With HSE06, we obtain for RbAlP (space group #12) (+1.6% strain along [010], no Poisson relaxation) a calculated smallest direct gap of 1.570 eV, a hole mass (harmonic mean over directions) of 0.466 m_e, an energy relative to the unstrained cell of 1.474 meV/atom and a uniaxial stress, positive in tension of 1.150 GPa.
Calculations on La4PtPS2 (space group #10) with PBEsol yield a formation energy of -1.7 eV/atom.
Calculations on Cu4CdAl (space group #12) with HSE06 yield a formation energy of -0.1 eV/atom.
With r2SCAN+D3(BJ), we obtain for Pb4H6Cl10Si4 (space group #2) a volume of 26 Å³/atom.
With PET-OMat-S (machine-learned potential), we obtain for Mn2FeNi2CoAl2 (space group #115) a lowest optical phonon at the zone centre (negative if imaginary) of 134.3 cm⁻¹.
Calculations on ZrV2CrC4 (space group R3m) with MACE-MPA-0 (machine-learned potential) yield a lowest optical phonon at the zone centre (negative if imaginary) of 106.6 cm⁻¹.
With revTPSS, we obtain for BiGa2AlN4 (space group #39) (remark: doubtful: the gap is so narrow that the bands may be inverted) an electron effective mass of 0.48 m_e.
Calculations on VPt2S6 (space group P-3m1) with TPSS yield a magnetic moment of 0.1 μB/atom.
When SrB6 (Pm-3m) is measured, the band gap is 1.15 eV (cubic hexaboride, single crystal, ARPES). Calculations on SrB6 (strontium hexaboride) (space group #221) with PBE0 yield a calculated smallest direct gap of 1.082 eV.
Calculations on CaAg2Ga3 (space group #191) (same cell size and shape as SrAg2Ga3) with AM05 yield a calculated band gap of 0.0 eV.
Calculations on Hf4CrFe3 (space group #123) with PET-OMat-S (machine-learned potential) yield a volume of 16 Å³/atom.
Calculations on VCoSi (space group F-43m) with SevenNet-l3i5 (machine-learned potential) (remark: without LO-TO splitting) yield a highest zone-center phonon of 358 cm-1.
With PET-OMat-S (machine-learned potential), we obtain for Li2MgHgN2 (space group #160) a formation energy of -0.2 eV/atom.
With BEEF-vdW, we obtain for Sc3In3HfSe8 (space group R-3m) a volume of 28 Å³/atom.
Calculations on Ti4GeN2 (space group #63) (+3% strain along [100], no Poisson relaxation) with PET-OMat-S (machine-learned potential) yield an energy relative to the unstrained cell of 8.955 meV/atom and a uniaxial stress, positive in tension of 7.674 GPa.
Calculations on Cs2NaIrO6 (space group Fm-3m) with MACE-MPA-0 (machine-learned potential) yield a bulk modulus of 43 GPa.
With HSE06, we obtain for TiAg2Al5 (space group #139) a calculated band gap of 0.0 eV.
Calculations on PbZrSe3 (space group #221) with MACE-MPA-0 (machine-learned potential) yield a formation energy of -0.7 eV/atom.
Calculations on NpMn2Si2 (space group #123) with HSE06 yield a density of states within about 0.4 eV of the Fermi level of 0.505 states/eV per atom, a spin polarisation near the Fermi level of -21.66 % and a largest spin moment on one atom of 3.308 μB.
With HSE06, we obtain for Ba2Sc2O5 (space group #55) (8 GPa) a lattice constant a of 5.823 Å, a lattice constant b of 11.51 Å, a lattice constant c of 3.927 Å, a density of 5.607 g/cm³, a mean distance to the nearest neighbour of 2.137 Å and a longest distance from Ba to its first shell of neighbours of 2.897 Å.
Calculations on Al3NbW2Ag2 (space group #25) (3 GPa) with MACE-MPA-0 (machine-learned potential) yield a volume of 16 Å³/atom.
With r2SCAN, we obtain for WV4 (space group #87) (-1% (001) biaxial strain) a calculated band gap of 0.0 eV.
Calculations on Sc2NiIn8 (space group #123) with MACE-MPA-0 (machine-learned potential) yield a volume of 22 Å³/atom.
Calculations on PbBrCl (lead bromochloride) (space group #65) with PBEsol yield a volume of 35 Å³/atom.